monoclinic CaCd<sub>2</sub>C<sub>3</sub>N<sub>6</sub> (C2/m, #12) by MACE-MPA-0 (machine-learned potential) -> formation energy from the elements -0.34 eV per atom
monoclinic ordered Ga<sub>0.6</sub>Al<sub>0.4</sub>As<sub>0.2</sub>Sb<sub>0.8</sub>(010) surface (Cm, #8), film 8.6 angstroms in thickness by DFT-LDA -> ionization energy 4.88 eV
AgCuAs2Te2 (Pmn21, #31), Se incorporated on the Te sublattice (SeTe) (next to 3 Ag and 1 As), site fraction 1/8 by DFT (PBE) -> substitution energy E<sub>sub</sub> -0.23 eV
ferroelectric SnPS<sub>3</sub> by HSE06 hybrid DFT -> calculated largest spacing between adjacent energy levels near the Fermi level 2.633 eV, calculated ε(lowest unoccupied) − ε(highest occupied) 2.633 eV
tetragonal In<sub>2</sub>GaP<sub>3</sub>(100) surface (I-4m2, #119), film 8.1 angstroms in thickness by r2SCAN meta-GGA (remark: doubtful: it includes the strain energy of another functional's geometry) -> specific surface energy 0.75 J/m2
Ni2PAs (P-6m2), (11-20) surface, 3.5 Å film by DFT (PBEsol) -> near-Fermi-level density of states (DOS, window half-width ≈ 0.2 eV) 0.518 states/eV per atom
cubic strontium titanium trioxide (Pm-3m, #221) by DFT-LDA -> static ε<sub>r</sub> 598.0; vs experiment: static permittivity = 345 (cubic perovskite, single crystal, THz time-domain spectroscopy)
monoclinic Al<sub>3</sub>B<sub>5</sub>N<sub>8</sub> (Cm, #8), sulfur-for-nitrogen substitution (S<sub>N</sub>) (site 4 of 6), on 1 of 16 sublattice sites by r2SCAN meta-GGA (remark: doubtful: it includes the strain energy of another functional's geometry) -> substitution energy E<sub>sub</sub> 5.57 eV
WHfSe2Te2 (P-6m2) by r2SCAN+D3(BJ) -> cell parameter a 3.538 Å, length of lattice vector c 13.72 Å
rhombohedral TiZrCN (R3m, #160), tin-for-zirconium substitution (Sn<sub>Zr</sub>), on 1 of 7 sublattice sites by DFT (PBEsol) -> near-Fermi-level density of states (DOS, window half-width ≈ 0.4 eV) 0.307 states/eV per atom
monoclinic ordered Si<sub>0.875</sub>Ge<sub>0.125</sub> (Cm, #8) by DFT (PBE) -> average volume per atom 20.9 A^3/atom
orthorhombic Si<sub>3</sub>Ge<sub>2</sub>C<sub>3</sub>(110) surface (Fmm2, #42), film 9.5 angstroms in thickness by DFT (PBEsol) -> mean nearest-neighbour distance 1.948 Å, z<sub>max</sub> − z<sub>min</sub> of the slab's atomic positions 9.419 Å, shortest interatomic contact 1.803 Å
trigonal ordered Cd<sub>0.5</sub>Zn<sub>0.5</sub>S (P3m1, #156) by optB88-vdW -> calculated largest spacing between adjacent energy levels near the Fermi level 1.551 eV, calculated ε(lowest unoccupied) − ε(highest occupied) 1.551 eV
monoclinic AgAl<sub>3</sub>(001) surface (C2/m, #12), film 9.6 angstroms in thickness by DFT (PBE) -> near-Fermi-level density of states (DOS, window half-width ≈ 0.2 eV) 0.359 states/eV per atom
tetragonal SnSi<sub>2</sub>Ge<sub>3</sub> (I-4m2, #119), neutral native silicon interstitial (Si<sub>i</sub>), 54-atom simulation cell, with respect to the elemental phases by AM05 (remark: doubtful: it includes the strain energy of another functional's geometry) -> defect formation enthalpy ΔH<sub>f</sub> 2.72 eV
monoclinic ordered Hf<sub>0.5</sub>Zr<sub>0.5</sub>SSe (Cm, #8) by HSE06@PBE -> calculated minimum direct band gap 1.309 eV
GdYSb2 (R-3m) by DFT (PBE) -> cell parameter a 4.412 Å, length of lattice vector c 21.61 Å, mass per unit volume 6.697 g/cc, mean nearest-neighbour distance 3.115 Å, shortest interatomic contact 3.110 Å
orthorhombic ordered Cs<sub>0.5</sub>Rb<sub>0.5</sub>PbCl<sub>1.5</sub>I<sub>0.5</sub>Br (Pmm2, #25) by PBE0 (remark: doubtful: it includes the strain energy of another functional's geometry) -> enthalpy of mixing ΔH<sub>mix</sub> from the Pmm2 end members Cs<sub>2</sub>Pb<sub>2</sub>Cl<sub>3</sub>IBr<sub>2</sub> and Rb<sub>2</sub>Pb<sub>2</sub>Cl<sub>3</sub>IBr<sub>2</sub> 2.418 meV atom⁻¹
monoclinic ordered Zr<sub>0.5</sub>Ti<sub>0.5</sub>Si(100) surface (P2<sub>1</sub>/m, #11), film 5.1 angstroms in thickness by DFT (PBEsol) -> electron work function 3.82 eV
tetragonal osmium(IV) oxide(100) surface (P4<sub>2</sub>/mnm, #136), film 11.2 angstroms in thickness by DFT (PBEsol) -> electron work function 5.43 eV
AgAlSe2 (I212121), under -1.5% of biaxial strain in the (100) plane by DFT (PBE) -> cell parameter a 5.938 Å, unit cell dimension b 6.143 Å, length of lattice vector c 10.96 Å
aluminium arsenide, (001) slab, thickness ≈ 8 Å, Sb substituted for the outermost Al by DFT (PBE) -> near-Fermi-level density of states (DOS, window half-width ≈ 0.2 eV) 0.442 states/eV per atom
NiO (I4/mmm), Sb substituting for Ni, 1 in 16 by DFT-LDA (remark: not the ground state) -> near-Fermi-level density of states (DOS, window half-width ≈ 0.4 eV) 1.139 states/eV per atom, spin polarization P close to the Fermi level -34.32 %, total spin magnetic moment of the cell 13.02 μB, maximum atom-resolved spin moment 1.179 μB
Hg3Te2Br2 (I213) by DFT (PBEsol) -> cell parameter a 9.589 Å; vs experiment: a = 9.54 Å (diffraction)
Sn<sub>2</sub>PtS<sub>4</sub>Se<sub>2</sub>, antimony-for-selenium substitution (Sb<sub>Se</sub>) in a sheet, on 1 of 6 sublattice sites by DFT (PBEsol) (remark: doubtful) -> total spin magnetic moment of the cell 0.998 μB
cristobalite-type BPO4 (I-4), Si substituting for B, 1 in 5 by r2SCAN meta-GGA -> cell parameter a 4.569 Å, length of lattice vector c 6.584 Å, mean dopant–neighbour distance over the 4 closest atoms 1.762 Å, relative change in volume per atom 8.792 %
Hf3WAl2C2 (P3m1), Si substituting for C (next to 3 Hf and 3 W), 1 in 8 by PET-OMat-S (machine-learned potential) -> substitution energy E<sub>sub</sub> 2.52 eV
monoclinic Li<sub>2</sub>ZnSiGeO<sub>6</sub> (P2, #3) by MACE-MPA-0 (machine-learned potential) -> highest zone-center phonon frequency of the computed cell 945.5 cm^-1, enthalpy of mixing ΔH<sub>mix</sub> from the P2 end members Li<sub>2</sub>ZnGe<sub>2</sub>O<sub>6</sub> and Li<sub>2</sub>ZnSi<sub>2</sub>O<sub>6</sub> 7.423 meV atom⁻¹
monoclinic Ga<sub>2</sub>AlP<sub>2</sub>As(010) surface (Cm, #8), film 7.8 angstroms in thickness by DFT (PBEsol) -> ionization energy 5.36 eV
InGaAl2O6 (Cm) by PBE+D3 (remark: doubtful: it includes the strain energy of another functional's geometry) -> enthalpy of mixing ΔH<sub>mix</sub> from the Cm end members GaAlO<sub>3</sub> and InAlO<sub>3</sub> 65.78 meV atom⁻¹
WAsBr (P63mc) by optB88-vdW -> hole effective mass (harmonic mean over directions) 1.434 m₀
MgZn4SSe4 (R3m) by vdW-DF-C09 -> calculated minimum direct band gap 1.627 eV